First-principles data

orthorhombic Ag3 Fe1 in Pmm2, #25 by PET-OMat-S (machine-learned potential) => shear modulus (Hill average) 33.20 GPa, Young's modulus (Hill average) 89.43 GPa, Poisson's ratio (Hill average) 0.347, longitudinal speed of sound in a polycrystal 3.857 km/s, transverse speed of sound in a polycrystal 1.867 km/s, elastic Debye temperature 245.2 K
orthorhombic B7 In1 N8 in Pmm2, #25 by PBE+D3(BJ) => density of states within about 0.4 eV of the Fermi level 0.046 states/eV per atom
Ba2Si3Ge in Imm2, -1.5% uniaxial strain along [010] by optB88-vdW => calculated band gap 0.00 eV
trigonal C1 Mo1 N1 Ta1 in P3m1, #156 by DFT (PBEsol) (remark: doubtful) => mean Fermi velocity 3.655 10⁵ m/s
hcp Y in P63/mmc, +1.2% biaxial strain in the (0001) plane by MEAM (force field) => volume 33.7 Å³ per atom [experimental value: unstrained Y (P63/mmc): volume 33.79 Å³/atom (diffraction)]
monoclinic C1 O4 Sn1 in Cc, #9, -1% biaxial strain in the (001) plane by PET-MAD-S 1.6+D3(BJ) (machine-learned potential) => energy relative to the unstrained cell 0.861 meV/atom, mean in-plane stress, positive in tension -1.163 GPa
zinc-blende MgO by DFT-LDA => volume 11.8 Å³ per atom [experimental value: MgO (Fm-3m): volume 9.33 Å³/atom (diffraction)]
In2SeS, sheet, +2% biaxial strain in its plane by DFT-LDA (remark: doubtful) => electron affinity 4.95 eV
KSbF6 in P42/mcm, at 5 GPa by PET-OMat-S (machine-learned potential) => volume 15.1 Å³ per atom
hexagonal C1 N1 Ru1 Ti1 in P63mc, #186, at 4 GPa by SCAN => density of states within about 0.2 eV of the Fermi level 0.415 states/eV per atom
Pt3Cu4Al5 in Cmm2 by SevenNet-0 (machine-learned potential) (remark: doubtful: it relaxed to a cell whose proportions differ from the given one's by over 8%) => energy of formation -0.34 eV per atom
orthorhombic Au1 Cu3 O8 in Amm2, #38, at 8 GPa by DFT-LDA => density of states within about 0.4 eV of the Fermi level 0.655 states/eV per atom